Q: What does DFT (PBE) give for the (100) surface of LiNiP [P4/nmm, no. 129] (9.3 Å film)?
A: The calculated bandgap energy is 0.0 eV.

In experiments on bulk SbO2 (Pna21), the band gap is 3.26 eV (powder, UV-vis absorption at room temperature).
Task: estimate the DFT (PBEsol) result for the (100) surface of β-SbO2 [C2/c] (8.7 Å film).
Answer: calculated bandgap energy 0.0 eV

Experimentally, NaBr (Fm-3m) has a band gap of 7.7 eV (single crystal).
Task: estimate the DFT (r2SCAN) result for rock-salt NaBr [Fm3̄m, no. 225].
Answer: calculated bandgap energy 5.0 eV

When bulk Ni3In (P63/mmc) is measured, the band gap is 0 eV (a metal, no gap).
Q: What does RPBE give for the (111) surface of L12 Ni₃In (8.6 Å film)?
A: The calculated bandgap energy is 0.0 eV.

As measured, bulk SnS2 (4-layer polytype, P63mc) has a band gap of 2.22 eV (optical absorption).
Q: What does PBE+D3(BJ) give for a free-standing 2D crystal of 4H-SnS₂ (3 layers)?
A: The calculated bandgap energy is 1.3 eV.

Task: estimate the hybrid DFT (HSE06) result for BeGeAsP [I2₁2₁2₁, no. 24].
Answer: calculated bandgap energy 1.4 eV

Task: estimate the PBE+D3(BJ) result for Bi2Sb2S3Se3 [Cm].
Answer: calculated bandgap energy 0.4 eV

Q: What does HSE06@PBE give for the (010) surface of InGaAlP₃ [Cm, no. 8] (3.9 Å film)?
A: The calculated bandgap energy is 2.8 eV.

Q: What does DFT-LDA give for MgCo₂O₄ [Cmcm, no. 63]?
A: The calculated bandgap energy is 0.4 eV.

Q: What does HSE06@PBE give for gamma-Ge3N4 [Fd-3m]?
A: The calculated bandgap energy is 3.1 eV.

In the lab, NbN (phase not stated) shows a band gap of 0 eV (a metal, no gap).
Q: What does hybrid DFT (HSE06) give for NbN [I4₁md, no. 109]?
A: The calculated bandgap energy is 0.8 eV.

Q: What does DFT (r2SCAN) give for K₂PbSiTe₄ [C2/m, no. 12]?
A: The calculated bandgap energy is 0.0 eV.

Q: What does DFT (r2SCAN) give for a free-standing 2D crystal of WS₂?
A: The calculated bandgap energy is 1.9 eV.

Task: estimate the DFT (PBEsol) result for the (10-10) surface of hexagonal-diamond Ge [P63/mmc] (3.5 Å film, hydrogen-capped).
Answer: calculated bandgap energy 1.4 eV

Q: What does DFT (PBE) give for InNbO4 [P2/c]?
A: The calculated bandgap energy is 3.1 eV.

In the lab, bulk Si (diamond structure, Fd-3m) shows a band gap of 1.1 eV (0 K).
Q: What does hybrid DFT (HSE06) give for the (111) surface of diamond cubic Si (15.8 Å film, hydrogen-capped)?
A: The calculated bandgap energy is 1.6 eV.

Task: estimate the PBE0 result for Hf₂SiGeO₈ [P1̄, no. 2].
Answer: calculated bandgap energy 5.1 eV

Task: estimate the hybrid DFT (HSE06) result for B2PN [P4/mmm].
Answer: calculated bandgap energy 0.0 eV

Experimentally, bulk Sb2Se3 (orthorhombic, Pnma) has a band gap of 1.2 eV.
Q: What does r2SCAN+D3(BJ) give for a sheet of Sb2Se3 [Pnma] (1 layer)?
A: The calculated bandgap energy is 1.0 eV.

Experimentally, bulk Cd0.5Zn0.5Se (alloy, F-43m) has a band gap of 2.1 eV (experimental value quoted from Adachi's 2009 compilation).
Q: What does HSE06@PBE give for the (112̄0) surface of ordered Cd₀.₅Zn₀.₅Se [R3m, no. 160] (6.1 Å film)?
A: The calculated bandgap energy is 2.6 eV.

Task: estimate the DFT (PBEsol) result for the (001) surface of Ta₂WSi₆ [C222, no. 21] (6.5 Å film).
Answer: calculated bandgap energy 0.0 eV

Q: What does PBE+D3(BJ) give for a free-standing 2D crystal of ScSbTe₃ [P2/m, no. 10] (1 layer)?
A: The calculated bandgap energy is 0.4 eV.

Task: estimate the r2SCAN+D3(BJ) result for InGaPAs [I2₁2₁2₁, no. 24].
Answer: calculated bandgap energy 0.9 eV

Q: What does DFT (PBEsol) give for the (100) surface of Hf₅ZrN₆ [C2/m, no. 12] (4.8 Å film)?
A: The calculated bandgap energy is 0.0 eV.

Experimentally, bulk TlI (Cmcm) has a band gap of 2.79 eV.
Task: estimate the SCAN result for the (001) surface of TlI [Fm3̄m, no. 225] (3.6 Å film).
Answer: calculated bandgap energy 3.0 eV

Q: What does PBE0@PBE give for a (001)-oriented film of SiO₂ (about 9 Å thick, with Se for the outermost O)?
A: The calculated bandgap energy is 4.3 eV.

Task: estimate the DFT (PBEsol) result for the (112̄0) surface of InGaMgO₄ [R3m, no. 160] (8.4 Å film).
Answer: calculated bandgap energy 1.8 eV

When bulk PbS0.5Se0.5 (alloy, Fm-3m) is measured, the band gap is 0.33 eV (300 K).
Task: estimate the HSE03 result for the (110) surface of ordered PbS₀.₅Se₀.₅ [P4/mmm, no. 123] (6.0 Å film).
Answer: calculated bandgap energy 1.8 eV

Task: estimate the DFT (PBEsol) result for La₈O₈TeSSe₂ [C2/m, no. 12].
Answer: calculated bandgap energy 2.1 eV

Task: estimate the DFT (PBEsol) result for the (110) surface of ZrSnS₄ [Imma, no. 74] (10.3 Å film).
Answer: calculated bandgap energy 1.1 eV

In the lab, bulk PbTe (rock salt, Fm-3m) shows a band gap of 0.19 eV (4 K, earlier experiment).
Q: What does hybrid DFT (HSE06) give for the (001) surface of B1 PbTe (16.4 Å film)?
A: The calculated bandgap energy is 1.3 eV.

Task: estimate the HSE06@PBE result for a free-standing 2D crystal of ordered In₀.₅Ga₀.₅S [P3m1, no. 156] (1 layer).
Answer: calculated bandgap energy 2.8 eV